MACE-MPA-0 (machine-learned potential) gives CNNbRu [#156] a volume of 11 Å³/atom. r2SCAN+D3(BJ)-ATM predicts that NaMgF3 [Pm-3m] (remark: without LO-TO splitting) has a highest zone-center phonon frequency of 572 cm-1. PET-OMat-S (machine-learned potential) predicts that HfSi [Cmmm] (remark: doubtful: it relaxed to a cell whose proportions differ from the given one's by over 8%) has a volume of 18 Å³/atom. Measurements on HfSi (Pnma) find a volume of 16.97 Å³/atom (diffraction). PET-OMat-S (machine-learned potential) gives the strontium zirconium nitride SrZrN2 [#166] a lowest optical phonon at the zone centre (negative if imaginary) of 38.38 cm⁻¹. DFT (PBEsol) gives rock-salt InTe ((001) biaxial strain, ε∥ = -3.6%, ε⊥ = 0) a density of states within about 0.2 eV of the Fermi level of 0.400 states/eV per atom, a mean Fermi velocity of 10.79 10⁵ m/s, an energy relative to the unstrained cell of 32.47 meV/atom and a mean in-plane stress, positive in tension of -5.523 GPa. DFT (PBE) gives BiLi2S4Sb [#51] (pressurized to 1.5 GPa) a volume of 21 Å³/atom. DFT (LDA) predicts that InO2Se2V [#187] has a spin polarisation near the Fermi level of -25.36 % and a largest spin moment on one atom of 0.426 μB. DFT (PBE) gives fcc Pd a highest zone-centre vibration of the computed cell of 208.9 cm⁻¹. LAK predicts that an ultrathin sheet of ordered Hf0.5Zr0.5S2 (isotropic in-plane strain of +3%) has an electron affinity of 5.0 eV. TASK gives MoSSe [#186] a hole mass (harmonic mean over directions) of 0.726 m_e. DFT (PBEsol) gives the Rh-Co-Pt compound RhCo3Pt [#160] ((0001) in-plane biaxial strain of +1.6%) a density of states within about 0.2 eV of the Fermi level of 1.300 states/eV per atom, a spin polarisation near the Fermi level of -33.38 %, a largest spin moment on one atom of 1.806 μB, an energy relative to the unstrained cell of 9.599 meV/atom and a mean in-plane stress, positive in tension of 7.818 GPa. DFT (PBE) gives the barium lead zirconium oxide BaPbZr2O6 [#123] a calculated band gap of 3.4 eV. PBE+D3(BJ) gives In4SSeTe2 [#156] ((0001) in-plane biaxial strain of +0.75%) a strain normal to the (0001) plane of -0.591 %. DFT (r2SCAN) predicts that ordered Ge2.5Si0.5N4 [#82] (+4.5% shear, axes [100] and [001]) (remark: without LO-TO splitting) has a highest zone-center phonon frequency of 897 cm-1. MACE-MPA-0 (machine-learned potential) predicts that the lithium carbide LiC [#71] ((001) in-plane biaxial strain of +4.5%) (remark: without LO-TO splitting) has a highest zone-center phonon frequency of 1763 cm-1. As measured, unstrained LiC (Immm) has a highest zone-centre phonon of 1872 cm⁻¹ (powder, Raman at room temperature). DFT (PBEsol) gives RuFeS4 [P2/m] (+0.5% biaxial strain in the (010) plane) (remark: without LO-TO splitting) a highest zone-center phonon frequency of 473 cm-1.